DFT results

[hybrid DFT (HSE06)] MgCd2Zn3Te6 (Pmm2): a = 4.472 Å, b-axis lattice constant = 4.474 Å, c lattice constant = 19.09 Å, crystal density = 5.263 g/cm³, average nearest-neighbor distance = 2.722 Å
[HSE06+D3(BJ)] C3H12GaN (R3m): calculated bandgap = 6.9 eV
[vdW-DF-C09] MoO3-II (P21/m), shear strain of +4.5% between the [100] and [010] directions: hole effective mass (harmonic mean over directions) = 1.676 m₀, strain energy per atom = 5.345 meV per atom, shear component of the stress tensor = 3.137 GPa
[PET-OMat-S (machine-learned potential)] Ga6NP5 (P3m1): heat of formation = -0.3 eV/atom
[r2SCAN+SOC] Sc5GeSeS4 (C2/m): DOS within ~0.4 eV of EF = 0.218 states/eV per atom
[PET-OMAD-S (machine-learned potential)] Hf2Pt3Cu3 (Pmmm), at 1.5 GPa: atomic volume = 15 Å³/atom
[BEEF-vdW] KPdAu3C6N6 (P312) (remark: doubtful: a missing or small moment may come from starting with too little spin, or none): DOS within ~0.4 eV of EF = 0.330 states/eV per atom
[hybrid DFT (HSE06)] Rb2SCl4Br2 (I4/mmm): bulk elastic modulus = 11 GPa
[DFT (r2SCAN)] cubic LaAlO3, biaxial ε∥ = -1%, (001) plane: calculated direct band gap = 4.005 eV; vs expt.: unstrained LaAlO3 (R-3c): band gap = 5.6 eV (single crystal, optical measurement)
[DFT (PBEsol)] MgIn2Se2Te2 (C2): softest optical mode frequency at q = 0 (negative if unstable) = 50.52 cm⁻¹
[DFT (PBEsol)] In5Al3PSb7 (Pmm2), on the lattice of Ga5Al3PSb7: hole effective mass (harmonic mean over directions) = 0.126 m₀
[WC] Ti4O5 (I4/m), biaxial ε∥ = +2%, (001) plane: DOS within ~0.2 eV of EF = 0.508 states/eV per atom
[HSE06+D3(BJ)] ZrTiSe2Te2 (P3m1), under 4.5 GPa: calculated bandgap = 0.0 eV
[PET-OMAD-S (machine-learned potential)] Sc5Ge3 (P63/mcm), +0.8% strain applied along the [1-100] axis: strain energy per atom = 0.650 meV per atom, longitudinal stress in uniaxial tension (+) or compression (−) = 1.341 GPa
[hybrid DFT (HSE06)] CsNaBr2 (P4/nmm): atomic volume = 40 Å³/atom
[AM05] Ru6BSi2 (P-62m): DOS within ~0.2 eV of EF = 0.786 states/eV per atom